compound, symmetry, case, method, remark, calculated band gap E_g [eV], measured
Mg₂Si, Fm-3m, "(110) surface plane, 8.9 Å slab", SCAN, -, 0.78, "bulk Mg2Si (anti-fluorite, Fm-3m): band gap 0.78 eV"
Al, -, "(110) surface plane, 11.4 Å slab", WC, -, 0.00, "bulk Al (Fm-3m): band gap 0 eV (a metal, no gap)"
ZrHfPbBaO₆, Pmmm, -, HSEsol, -, 4.55, -
LaCsSi₄, C222₁, -, DFT-PBEsol, -, 0.00, -
TaAsBr, R3m, -, DFT (LDA), -, 0.00, -
NiMn, R-3m, "(10-10) surface, 3.5 Å film", DFT-r2SCAN, doubtful, 0.00, "bulk NiMn (L1_0, P4/mmm): band gap 0 eV (a metal, no gap)"
A-type Lu2O3, P-3m1, "(0001) surface, 11.5 Å film", DFT-PBE, -, 3.86, bulk Lu2O3 (Ia-3): band gap 5.5 eV
GeSb2Se4, R3m, -, DFT-HSE06, -, 0.43, -
Bi₃SbSeS₂Te₃, Cm, -, PBE+D3(BJ), -, 0.54, -
GeC, -, sheet, DFT-HSE06, -, 2.87, -
SnSiS2Te2, Pm, "sheet, 3 layers", r2SCAN+rVV10, -, 0.00, -
ordered Sn₀.₇₅Ge₀.₂₅O, I4mm, -, DFT (LDA), -, 0.65, -
Mn₂BaSb₂, I4/mmm, "(101) surface plane, 8.4 Å slab", DFT (LDA), not the ground state, 0.00, "bulk Mn2BaSb2 (tetragonal ThCr2Si2-type, I4/mmm): band gap 0.41 eV (four-probe electrical resistivity)"
HfZrCN, Pmn21, "(100) surface, 6.4 Å film", DFT-PBE, -, 0.00, -
zincblende AlN, -, "(110) surface plane, 9.3 Å slab", PBE+D3, -, 2.66, "bulk AlN (zincblende, F-43m): band gap 5.34 eV"
rutile TiO2, P42/mnm, "(110) surface, 9.7 Å film", DFT-r2SCAN, -, 1.79, "bulk TiO2 (rutile, P42/mnm): band gap 3.0 eV"